DFT results

bismuth sulfide (BiS₂) (P-1) was studied in DFT (LDA), where its V/N equals 26 Å³ per atom.
cesium neodymium sulfide (CsNdS₂) (P6₃/mmc) (under 2 GPa pressure) was studied in SOGGA, where its V/N equals 28 Å³ per atom.
Within HSE12+SOC, ScPt7 (Fm-3m) is found to have a V/N of 15 Å³ per atom.
tin platinum selenide (SnPt₂Se₆) (R-3) was studied in rev-vdW-DF2, where its V/N equals 23 Å³ per atom.
FePTe (P2₁/c) was studied in DFT-r2SCAN, where its V/N equals 17 Å³ per atom.
AlCdGaSSe₃ (P1) (biaxially strained by +1% in the (001) plane) was studied in DFT-r2SCAN, where its V/N equals 26 Å³ per atom.
Within DFT (LDA), S₃SeSi₂ (P-3m1) is found to have a V/N of 18 Å³ per atom.
Ti₃Au₂ intermetallic (I4/mmm) was studied in DFT-PBEsol, where its V/N equals 17 Å³ per atom.
Within MACE-MPA-0+D3(BJ) (machine-learned potential), In5GaAs3PSb2 (P1) is found to have a V/N of 29 Å³ per atom.
Within MACE-MPA-0 (machine-learned potential), Au₂AgGa intermetallic (R-3m) is found to have a V/N of 18 Å³ per atom.
Within PET-OMAD-S (machine-learned potential), MgRhZn intermetallic (Amm2) (biaxially strained by +1% in the (100) plane) is found to have a V/N of 15 Å³ per atom.
Within DFT-HSE06, Nb₂CrMn intermetallic (Fm-3m) (uniaxial strain ε = +1% along [001]) is found to have a V/N of 14 Å³ per atom.
chalcopyrite As₂CdSn (I-42d) (biaxially strained by +0.8% in the (110) plane) was studied in DFT-r2SCAN, where its V/N equals 29 Å³ per atom.
Ag₂Se₂SnTe (Cmc2₁) was studied in PET-OMat-S (machine-learned potential), where its V/N equals 31 Å³ per atom.
F₂Mn₂OSr₂Te₂ (I4/mmm) (uniaxial strain ε = -1.5% along [110]) was studied in DFT-HSE06, where its V/N equals 20 Å³ per atom.
Within DFT-HSE06, wurtzite InP (P6₃mc) is found to have a V/N of 26 Å³ per atom. When InP (F-43m) is measured, the volume is 25.03 Å³/atom (diffraction).
BClBrI (P21/m) (at 3 GPa) was studied in DFT (LDA), where its V/N equals 24 Å³ per atom.
Within DFT-PBEsol, ZnTl₂ intermetallic (I4/mcm) is found to have a V/N of 24 Å³ per atom.
Within DFT-r2SCAN, Hg₄Se₄SnTe₂Zn (Cm) (under 4 GPa pressure) is found to have a V/N of 27 Å³ per atom.
Zr5TaAl3C3 (Cm) was studied in r2SCAN+SOC, where its V/N equals 17 Å³ per atom.
Within HISS, nickel germanide (NiGe) (P4/nmm) is found to have a V/N of 13 Å³ per atom. Experiment gives NiGe (Pnma) a volume of 13.40 Å³/atom (diffraction).
As₂In₄NSb (Pmm2) was studied in DFT-HSE06, where its V/N equals 26 Å³ per atom.
CsRb3AuBr3 (Amm2) was studied in BEEF-vdW, where its V/N equals 47 Å³ per atom.
CuAl2-type In2Cu (I4/mcm) was studied in DFT-r2SCAN, where its V/N equals 20 Å³ per atom.
Within DFT-PBEsol, sodium lead sulfide (Na₂Pb₂S₃) (C2/m) is found to have a V/N of 28 Å³ per atom.
Cs3Rb2AgSb2 (R-3m) was studied in DFT-r2SCAN, where its V/N equals 44 Å³ per atom.
Within AM05, AuMg₄ intermetallic (I4/mmm) is found to have a V/N of 20 Å³ per atom.
MoSi2-type PdZr₂ was studied in EAM (force field), where its V/N equals 21 Å³ per atom. Experiment gives it a volume of 19.87 Å³/atom (diffraction).
palladium antimonide (PdSb₂) (Pnnm) (uniaxial strain ε = -2.4% along [010]) was studied in DFT-r2SCAN, where its V/N equals 24 Å³ per atom. In experiments on unstrained PdSb2 (Pa-3), the volume is 22.45 Å³/atom (diffraction).
Within r2SCAN+SOC, ScIrGa₂ intermetallic (Cmcm) (under 3 GPa pressure) is found to have a V/N of 16 Å³ per atom.
Within PET-OMAD-S (machine-learned potential), BaBrF (P-6m2) is found to have a V/N of 26 Å³ per atom. When BaBrF (P4/nmm) is measured, the volume is 25.20 Å³/atom (diffraction).
GeHf₂N (P6₃/mmc) (biaxially strained by +1.2% in the (0001) plane) was studied in r2SCAN-L, where its V/N equals 15 Å³ per atom.